Simulation summary

Within PBEsol, Ce2SeF4 (space group R-3m) is found to have a cell volume per atom of 15.7 Å³/atom. Within PET-OMAD-S (machine-learned potential), Mg8Pd2Ag4SnSi (space group C2/m) is found to have a cell volume per atom of 17.7 Å³/atom. Within PBEsol, BaScAuS3 (space group Cmcm) is found to have a cell volume per atom of 21.8 Å³/atom. Within r2SCAN, KScS2 (space group R-3m) is found to have a cell volume per atom of 23.0 Å³/atom. Measurements on KScS2 (R-3m) find a volume of 22.76 Å³/atom (292 K, diffraction). ReNi4 (space group I4/m) was studied in MACE-MPA-0 (machine-learned potential), where its cell volume per atom equals 11.7 Å³/atom. NaSO2Br (space group P2_1/m) was studied in r2SCAN (remark: doubtful: it relaxed to a cell whose proportions differ from the given one's by over 8%), where its cell volume per atom equals 21.2 Å³/atom. Within rigid-ion Morse (force field), Sr2SnO4 (space group Cmce) (remark: doubtful) is found to have a cell volume per atom of 15.0 Å³/atom. Within PBEsol, W5Mo (space group C2/m) is found to have a cell volume per atom of 15.6 Å³/atom. SrCaMgPBi (space group Cmc2_1) was studied in r2SCAN, where its cell volume per atom equals 29.4 Å³/atom. Within PBEsol, PuSbTe (space group P4/nmm) is found to have a cell volume per atom of 26.7 Å³/atom. Within PBEsol, Zr3TiCo4Ge4 (space group Pm) is found to have a cell volume per atom of 14.6 Å³/atom. ScMo2Al4 (space group I4/mmm) was studied in MS0, where its cell volume per atom equals 16.5 Å³/atom. Within PET-OMat-S (machine-learned potential), La3YBi4 (space group Cmmm) is found to have a cell volume per atom of 35.7 Å³/atom. NbCr6Sn5Ge (space group P-6m2) was studied in MACE-MPA-0 (machine-learned potential), where its cell volume per atom equals 16.7 Å³/atom. RbHgSbSe3 (space group P2_1/c) was studied in PBEsol, where its cell volume per atom equals 30.5 Å³/atom. Experiment gives it a volume of 30.79 Å³/atom (diffraction). ScSe5 (space group Cmcm) was studied in LDA, where its cell volume per atom equals 24.3 Å³/atom. Within PBEsol, Zn3Ga5 (space group R-3m) is found to have a cell volume per atom of 16.5 Å³/atom. Within HSE06, BaAgBiS3 (space group P2_1/m) is found to have a cell volume per atom of 26.4 Å³/atom. YTaN2O (space group Pnma) was studied in r2SCAN, where its cell volume per atom equals 12.2 Å³/atom. LuB12 (space group Fm-3m) was studied in PET-OMat-S (machine-learned potential), where its cell volume per atom equals 8.0 Å³/atom. Within PET-MAD-S 1.6 (machine-learned potential), LaPd5Al2 (space group I4/mmm) is found to have a cell volume per atom of 16.5 Å³/atom. Within r2SCAN, LaCoC (space group P2_1/c) is found to have a cell volume per atom of 15.6 Å³/atom. Within PET-MAD-S 1.6 (machine-learned potential), RuBi2 (space group Pnnm) is found to have a cell volume per atom of 24.0 Å³/atom. Within r2SCAN, Mg2YPd4Al (space group R-3m) is found to have a cell volume per atom of 16.9 Å³/atom. LaYNiCu (space group Amm2) was studied in r2SCAN+rVV10, where its cell volume per atom equals 22.0 Å³/atom. AlSnS2 (space group R-3m) was studied in MACE-MPA-0 (machine-learned potential), where its cell volume per atom equals 21.4 Å³/atom. Within PBEsol, WRu3Si2 (space group P4/mmm) is found to have a cell volume per atom of 13.0 Å³/atom. MoReS3Se (space group Cm) was studied in r2SCAN+D3(BJ), where its cell volume per atom equals 18.4 Å³/atom. Within PBEsol, Cd2SnSe3S (space group Cm) is found to have a cell volume per atom of 28.0 Å³/atom. HfNi2Si2 (space group I4/mmm) was studied in SevenNet-l3i5 (machine-learned potential), where its cell volume per atom equals 13.7 Å³/atom. SnGe8C (space group Cm) was studied in HSE06, where its cell volume per atom equals 21.4 Å³/atom. Sn2SiSe3S (space group Cm) was studied in r2SCAN, where its cell volume per atom equals 30.4 Å³/atom.